With rMGGAC, we obtain for Ga2AlN2P in Imm2 an effective mass of electrons of 0.35 m0.
With r2SCAN+D3(BJ)-ATM, we obtain for CaCu2SiTe4 in I-42m a mh* (harmonic average over directions) of 0.509 m0.
Calculations on Ga3AlN4 in I-42m ([001] axis strained uniaxially by -4.5%) with DFT-r2SCAN yield a lowest q = 0 optical phonon frequency ν_opt (minus sign if imaginary) of 215.4 1/cm.
With DFT-PBEsol, we obtain for B2 YAl an electron-phonon coupling strength λ of 0.214 and an electron mean free path at 300 K of 11.49 nm.
With DFT-r2SCAN, we obtain for Rb2TlI3 in Immm (-1.5% equibiaxial strain in (001)) a lowest q = 0 optical phonon frequency ν_opt (minus sign if imaginary) of 27.95 1/cm.
Calculations on Mg3Cu3Ge in R-3m with DFT-r2SCAN yield a ρ_calc of 4.851 g/cm^3, a mean distance to the closest neighbouring atom of 2.631 Å, a unit cell dimension a of 8.556 Å, a c-axis lattice parameter of 5.446 Å and a ⟨d⟩ from the Cu site to its 12 NNs of 2.791 Å.
Calculations on SrMgZn2 in R-3m (cell parameters taken from SrMgCu2) with HISS (remark: without LO-TO splitting) yield an ω_max(Γ) of 306 1/cm.
With AM05, we obtain for Ti2Al3Ag3 in Pm (remark: doubtful: the cell and its end members may not have kept one structure) a TiAg3–TiAl3 mixing energy (P63/mmc endmembers as reference) of -82.08 meV/atom.
With DFT-r2SCAN, we obtain for LaZrBiO6 in P312 a V/N of 15 A^3/atom.
Calculations on Cs2KI3 in P-3m1 with DFT (LDA) yield a calculated Eg (direct) of 3.476 eV.
With BEEF-vdW, we obtain for SrZnC2O6 in R-3 (remark: without LO-TO splitting) an ω_max(Γ) of 1365 1/cm.
With DFT-r2SCAN, we obtain for Ba2Sb in I4/mmm (remark: doubtful) a DOS near EF (about ±0.4 eV) of 0.493 states/eV per atom.
With DFT (LDA), we obtain for RbScS2O8 in P-3m1 a lowest q = 0 optical phonon frequency ν_opt (minus sign if imaginary) of -76.53 1/cm, an average high-frequency dielectric constant of 2.741, a zero-frequency electronic refractive index (directional average) of 1.656 and a Δn (ne − no) of -0.048. As measured, RbScS2O8 (phase not stated) has a refractive index of 1.55 (single crystal, at 589 nm, greatest principal value).
Calculations on WSbO4 in Pnc2 (cell parameters taken from WBiO4) with HSE12s yield a DOS near EF (about ±0.4 eV) of 0.237 states/eV per atom.
With DFT-PBEsol, we obtain for TaZrWMo in P4mm an elastic tensor component C13 of 149.1 GPa, an elastic tensor component C33 of 287.4 GPa, an elastic tensor component C44 of 40.54 GPa, a directionally averaged bare plasma frequency of 7.490 eV, an intraband plasma energy for polarisation parallel to the basal plane of 7.566 eV and an ωp ∥ c of 7.337 eV.
Calculations on WMo3N4 in P3m1 with MS0 yield a DOS near EF (about ±0.2 eV) of 0.643 states/eV per atom.
With DFT-HSE06, we obtain for MgRh2CuB in P4/mmm (remark: doubtful) a DOS near EF (about ±0.2 eV) of 0.054 states/eV per atom.
Calculations on BaMg2P2O8 in P-3 with WC yield a V/N of 15 A^3/atom.
Calculations on Cr3Si-type V3Ge with SevenNet-0 (machine-learned potential) yield a V/N of 14 A^3/atom. Experiment gives V3Ge (Pm-3n) a volume of 13.69 Å³/atom (diffraction).
With MS-PBEl, we obtain for Sn2Ge3C in Imm2 a V/N of 22 A^3/atom.
With RPA@r2SCAN, we obtain for WGaAl2 in I4/mmm a formation energy of -0.1 eV atom⁻¹.
Calculations on MnCoRuSn in Pmmm with DFT-PBEsol yield a bulk modulus K of 201 GPa.
Calculations on Co2Ni2GePb in P4mm with SOGGA yield a DOS near EF (about ±0.2 eV) of 1.131 states/eV per atom, a spin polarisation near the Fermi level of -59.72 % and a highest spin moment of any atom of 0.969 μ_B.
Calculations on TiW2C2 in Immm with PET-OMAD-S (machine-learned potential) (remark: without LO-TO splitting) yield an ω_max(Γ) of 715 1/cm.
With DD-r2SCANH, we obtain for thortveitite-type Sc2Si2O7 (under biaxial strain of +2.4% in the (001) plane, other dimensions fixed) a calculated Eg (direct) of 8.022 eV.
Calculations on Bi4Se3O4 in Amm2 (-2.4% equibiaxial strain in (010)) with DFT-PBEsol yield a strain energy of 8.678 meV/atom and an average of the two in-plane principal stresses (tension taken as positive) of -3.062 GPa.
With DFT-r2SCAN, we obtain for Al2BAs3 in I-4m2 (remark: without LO-TO splitting) an ω_max(Γ) of 590 1/cm.
With DFT-PBEsol, we obtain for Mg2AgAlSe4 in I-42m an elastic tensor component C33 of 63.56 GPa, an elastic tensor component C44 of 22.06 GPa, a Voigt-Reuss-Hill Poisson ratio ν_VRH of 0.363, a longitudinal acoustic velocity (polycrystalline average) of 4.263 km s⁻¹, an aggregate shear-wave velocity VS of 1.979 km s⁻¹ and a Debye temperature from elastic wave velocities of 226.7 K.
Calculations on Be4SeO3 in P-43m with DFT-PBEsol yield a VRH shear modulus G of 101.7 GPa, a Young's modulus (Voigt–Reuss–Hill average) of 250.1 GPa, an ω_max(Γ) of the simulation cell of 935.2 1/cm, a BeSe–BeO mixing energy (F-43m endmembers as reference) of 416.6 meV/atom, a Voigt-Reuss-Hill Poisson ratio ν_VRH of 0.229 and a longitudinal acoustic velocity (polycrystalline average) of 8.847 km s⁻¹.
Calculations on ZrTiPt2Si2 in P-4m2 (-1.5% biaxial strain in the (001) plane) with LMBJ yield a calculated Eg (direct) of 1.173 eV.
Calculations on InGa3As3N in Pm ([001] axis strained uniaxially by +3.6%) with N12 yield a V/N of 21 A^3/atom.
With AM05, we obtain for YScAg2Ge2 in P3m1 a V/N of 19 A^3/atom.